Q: What does r2SCAN meta-GGA give for CsNb16C8P4Se8 [P-6m2]?
A: The bulk modulus B0 is 59 GPa.

Task: estimate the r2SCAN meta-GGA result for Ta4Ni17Te4 [P4mm].
Answer: bulk modulus B0 111 GPa

Q: What does r2SCAN meta-GGA give for YGe3 [R-3m]?
A: The bulk modulus B0 is 55 GPa.

Q: What does r2SCAN meta-GGA give for SrAl2ThO6 [P4/mmm]?
A: The bulk modulus B0 is 212 GPa.

Q: What does r2SCAN meta-GGA give for AgAl3As2S2 [Pmc21]?
A: The bulk modulus B0 is 70 GPa.

Q: What does r2SCAN meta-GGA give for LaCuSe2 [P2_1/c]?
A: The bulk modulus B0 is 63 GPa.

Task: estimate the r2SCAN meta-GGA result for Y7HfN8 [Fm-3m].
Answer: bulk modulus B0 184 GPa

Q: What does r2SCAN+rVV10 give for YAlS3 [C2/c]?
A: The bulk modulus B0 is 63 GPa.

Task: estimate the r2SCAN+rVV10 result for MgAl2Te4 [I-42m].
Answer: bulk modulus B0 34 GPa

Task: estimate the r2SCAN meta-GGA result for LiGdCd10O8S4 [P1].
Answer: bulk modulus B0 60 GPa

Q: What does r2SCAN+rVV10 give for LiMg2InO4 [Cmmm]?
A: The bulk modulus B0 is 140 GPa.

Q: What does r2SCAN+rVV10 give for Sc2O [P-3m1]?
A: The bulk modulus B0 is 114 GPa.

Q: What does r2SCAN meta-GGA give for zircon-type LuVO4?
A: The bulk modulus B0 is 151 GPa.
Experiment gives it a bulk modulus of 147 GPa (powder, high-pressure X-ray diffraction in methanol-ethanol).

Task: estimate the r2SCAN meta-GGA result for Zr2N2Te [C2/c].
Answer: bulk modulus B0 74 GPa

Task: estimate the r2SCAN+rVV10 result for PdBi2 [Pa-3].
Answer: bulk modulus B0 85 GPa

Task: estimate the r2SCAN meta-GGA result for ScTaCN [P4/nmm].
Answer: bulk modulus B0 270 GPa

Q: What does DFT (PBEsol) give for Zr2Ti3N6 [C2/m]?
A: The bulk modulus B0 is 244 GPa.

Q: What does r2SCAN meta-GGA give for ThZr2N4 [Pnma]?
A: The bulk modulus B0 is 194 GPa.

Q: What does r2SCAN meta-GGA give for PbLa2O4 [R-3m]?
A: The bulk modulus B0 is 112 GPa.

Task: estimate the r2SCAN+U result for MnSi2(P2O7)3 [P2_1/c].
Answer: bulk modulus B0 80 GPa

Task: estimate the r2SCAN meta-GGA result for BaCaFeCu3As4 [Cmmm].
Answer: bulk modulus B0 67 GPa

Q: What does r2SCAN+rVV10 give for Hg4CdTe5 [P21]?
A: The bulk modulus B0 is 23 GPa.

Q: What does r2SCAN+rVV10 give for Na3In2AlTe6 [I-42d]?
A: The bulk modulus B0 is 22 GPa.

Task: estimate the r2SCAN meta-GGA result for V2O(BO3) [Pnma].
Answer: bulk modulus B0 172 GPa